## ordered In0.25Al0.5Ga0.25P0.25As0.75 in Pm, monoclinic, biaxial ε∥ = +0.5%, (001) plane
MS2 results
calculated band gap Eg: 1.49 eV

## Zn2ZrTiO6 in C2/m, +1% biaxial strain in the (001) plane
HSEsol results
calculated band gap Eg: 3.80 eV

## AsGa2AlP4 in P-4m2, tetragonal, cell parameters taken from InGa2AlP4
GGA-PBEsol results
calculated band gap Eg: 0.00 eV

## byströmite (MgSb2O6), under biaxial strain of +3% in the (001) plane, other dimensions fixed
GLLB-SC results
calculated band gap Eg: 2.55 eV
experiment: unstrained MgSb2O6 (P42/mnm): band gap 4.05 eV (powder, UV-vis diffuse reflectance)

## KAl4O6I in P6/mmm
HSEsol results
calculated band gap Eg: 2.67 eV

## alpha-Ga2O3 in R-3c, +1.5% shear strain between [0001] and [1-100]
HSE06@PBE results
calculated band gap Eg: 4.39 eV
experiment: unstrained Ga2O3 (α, corundum, R-3c): band gap 5.1 eV

## orthorhombic Sr2Si in Pnma
HSE06@PBE results
calculated band gap Eg: 0.86 eV

## Ta2O5 in I4/mmm, tetragonal
rev-vdW-DF2 results
calculated band gap Eg: 1.68 eV
experiment: Ta2O5 (phase not stated): band gap 4.0 eV

## zinc-blende Si0.5Ge0.5
WC results
calculated band gap Eg: 0.48 eV
experiment: Si0.5Ge0.5 (alloy, amorphous): optical gap 1.43 eV (film, hydrogenated a-Si,Ge:H, about 50 at.% Ge, magnetron sputtered, Tauc plot)

## Al4TeSe2S in P3m1
PBE+D3 results
calculated band gap Eg: 0.77 eV

## Mn2Sb in P4/nmm, tetragonal, AFM stacking of FM (110) layers
r2SCAN meta-GGA results
calculated band gap Eg: 0.00 eV

## ordered Al0.25Ga0.75Te0.375Se0.375S0.25 in Pm, monoclinic, at a pressure of 6 GPa
HSE06@PBE results
calculated band gap Eg: 1.03 eV

## ordered In0.5Ga0.25Al0.25N in P3m1, trigonal, P3m1 ordered phase, 20% dissimilar pairs
HSE06@PBE results
calculated band gap Eg: 1.11 eV

## chalcopyrite AgAlS2 in I-42d, tetragonal
PBE+D3(BJ) results
calculated band gap Eg: 2.17 eV
experiment: band gap 3.13 eV (chalcopyrite)

## ZrGeSi2O8 in C2/m
HSE06@PBE results
calculated band gap Eg: 5.15 eV

## ordered W0.5Mo0.5SSe in P-6m2, hexagonal, under biaxial strain of +1% in the (0001) plane, other dimensions fixed
GW (G0W0@PBE) results
calculated band gap Eg: 0.91 eV
experiment: W0.5Mo0.5SSe (alloy, P63/mmc): optical gap 1.74 eV (nanostructure, UV-Vis absorbance)